Computed values

UAsS in P4/nmm, tetragonal | PET-OMat-S (machine-learned potential) | mean atomic volume 20 A^3/atom; vs lab value: volume 20.41 Å³/atom (diffraction)
La6GePb2 in Amm2, orthorhombic | DFT-PBEsol | mean atomic volume 31 A^3/atom
NiPd3Fe3Mn in Pmm2, orthorhombic, under 4 GPa | PET-OMat-S (machine-learned potential) | mean atomic volume 13 A^3/atom
ZrHf3S8 in Pmmm, orthorhombic | DFT-r2SCAN | mean atomic volume 20 A^3/atom
Rh3Ta in P63/mmc, hexagonal | DFT-r2SCAN | mean atomic volume 14 A^3/atom; vs lab value: Rh3Ta (Pm-3m): volume 14.38 Å³/atom (diffraction)
Fe5Al3 in Cmmm, +0.75% uniaxial strain along [001] | DFT-PBEsol | mean atomic volume 11 A^3/atom
In2GeSTe2 in P3m1, trigonal | DFT-HSE06 | mean atomic volume 28 A^3/atom
NiIn4 in Im-3m | DFT-HSE06 | mean atomic volume 23 A^3/atom
MgInCl5 in Immm | MS0 | mean atomic volume 27 A^3/atom
Bi2GaSr in P4/mmm, tetragonal | r2SCAN+SOC | mean atomic volume 30 A^3/atom
IrAg2I6 in R-3, rhombohedral | r2SCAN+D3(BJ)-ATM | mean atomic volume 32 A^3/atom
BiSnCu2Au2 in Cmmm, orthorhombic | PET-OMat-S (machine-learned potential) | mean atomic volume 20 A^3/atom
Sn2Mn3Se2 in R-3m, rhombohedral | SevenNet-l3i5 (machine-learned potential) | mean atomic volume 18 A^3/atom
TaIrNi2 in P4/mmm | SevenNet-l3i5 (machine-learned potential) | mean atomic volume 13 A^3/atom
pyrite-type SiO2 | SOGGA11 | mean atomic volume 7 A^3/atom; vs lab value: SiO2 (P3121): volume 12.56 Å³/atom (diffraction)
FeAu3F7 in Cmmm | PET-OMat-S (machine-learned potential) (remark: doubtful: it relaxed to a cell whose proportions differ from the given one's by over 8%) | mean atomic volume 19 A^3/atom
Pt3ReY2Si4 in P-4m2, tetragonal, +3% biaxial strain parallel to (001) | DFT-r2SCAN | mean atomic volume 18 A^3/atom
SrCu6F8 in R-3, +1.5% biaxial strain in the (0001) plane | DFT-r2SCAN | mean atomic volume 13 A^3/atom
21H-SiC, +3% biaxial strain parallel to (0001) | DFT-PBEsol | mean atomic volume 11 A^3/atom; vs lab value: unstrained SiC (R3m): volume 10.34 Å³/atom (diffraction)
rock-salt NbC in Fm-3m | DFT-r2SCAN | mean atomic volume 11 A^3/atom; vs lab value: volume 11.16 Å³/atom (diffraction)
C3S8 in P-1, triclinic | r2SCAN+rVV10 | mean atomic volume 20 A^3/atom; vs lab value: volume 20.98 Å³/atom (diffraction)
AlCuO2 in R3m, rhombohedral | vdW-DF2 (remark: doubtful: it relaxed to a cell whose proportions differ from the given one's by over 8%) | mean atomic volume 12 A^3/atom; vs lab value: AlCuO2 (R-3m): volume 10.04 Å³/atom (diffraction)
Li4SiGeS6 in Cm, monoclinic | DFT-r2SCAN | mean atomic volume 20 A^3/atom
PdNiGe2O8 in Imm2, orthorhombic | DFT-PBEsol | mean atomic volume 10 A^3/atom
In2Au3 in Fddd, orthorhombic | DFT-PBEsol (remark: doubtful: it relaxed to a cell whose proportions differ from the given one's by over 8%) | mean atomic volume 20 A^3/atom
C6H8N2O2 in P21/c, at 3 GPa | BEEF-vdW | mean atomic volume 8 A^3/atom; vs lab value: C6H8N2O2 (P21/c) at ambient pressure: volume 9.31 Å³/atom (293 K, diffraction)
Mg7Pt in Fm-3m, cubic | SevenNet-l3i5 (machine-learned potential) | mean atomic volume 20 A^3/atom
ZrMo2O8 in C2/m, -1.6% uniaxial strain along [001] | r2SCAN+D3(BJ) | mean atomic volume 14 A^3/atom; vs lab value: unstrained ZrMo2O8 (C2/c): volume 13.00 Å³/atom (diffraction)
HgCd5S3Se3 in P3m1, trigonal | DFT-r2SCAN | mean atomic volume 27 A^3/atom
AgNi3 in Pm-3m, cubic | DFT-PBEsol | mean atomic volume 12 A^3/atom
WC-type RuB, under 4.5 GPa | DFT-r2SCAN | mean atomic volume 10 A^3/atom
Pt2PdSb2 in R-3m, rhombohedral, uniaxial strain ε = +1% along [11-20] | DFT-PBEsol | mean atomic volume 20 A^3/atom